When Mn5SeTe4 [I-4m2, tetragonal] (alternating spin-up and spin-down (110) planes) is calculated with PBEsol, the largest atomic spin magnetic moment is 4.104 μ_B and the E − E_FM (FM-initialized reference) is -239.1 meV per Mn atom.
When La2FeHgO6 [R-3, rhombohedral] (fixed La2FeZnO6 cell) is calculated with HSE06 (remark: doubtful: the run may have ended in a false, metastable or unconverged electronic or spin state), the largest atomic spin magnetic moment is 1.963 μ_B.
When CsOsF6 [R-3m, rhombohedral] (+0.5% uniaxial deformation along [1-100]) is calculated with PBEsol, the largest atomic spin magnetic moment is 2.074 μ_B.
We ran LDA on TiMnO3 [R3c] (-2.4% biaxial strain in the (0001) plane, other dimensions held) and found that its largest atomic spin magnetic moment is 4.455 μ_B. Experiment gives unstrained TiMnO3 (R3c) an ordered moment of 3.9 μB (for Mn, at 2 K, by neutron diffraction).
When KCuPS4 [I-4, tetragonal] is calculated with PBEsol (remark: doubtful: the smearing may have much effect on the result), the largest atomic spin magnetic moment is 0.266 μ_B.
When BaLa2FeS5 [I4/mcm] (spins ferromagnetic) is calculated with MS-B86bl, the largest atomic spin magnetic moment is 3.299 μ_B.
We ran PBEsol on Ru2Ir9Co [P4/mmm] (+2.4% biaxial strain in the (001) plane) (remark: doubtful) and found that its largest atomic spin magnetic moment is 0.685 μ_B.
We ran r²SCAN0 on VGaF3 [Pm-3m, cubic] (+2% (001) biaxial strain, out-of-plane dimension fixed) and found that its largest atomic spin magnetic moment is 2.442 μ_B, its ΔE vs. the undeformed cell is 6.827 meV atom⁻¹ and its mean in-plane stress (negative in compression) is 3.701 GPa.
When CsVAs2O7 [C2, monoclinic] (+3% biaxial strain parallel to (010)) is calculated with vdW-DF-cx, the largest atomic spin magnetic moment is 1.806 μ_B.
When KCoF3 [P4/mmm, tetragonal] (+1.5% uniaxial deformation along [001]) is calculated with r2SCAN, the largest atomic spin magnetic moment is 2.733 μ_B and the uniaxial stress (tension positive) is 2.105 GPa. In experiments on unstrained KCoF3 (P4/mmm), the ordered moment is 3.33 μB (powder, for Co, neutron diffraction).
We ran HSE06 on AlFeO3 [R3c] (remark: not the ground state) and found that its largest atomic spin magnetic moment is 4.216 μ_B.
When Li2NiBr5 [Cm, monoclinic] is calculated with PBEsol, the largest atomic spin magnetic moment is 0.279 μ_B.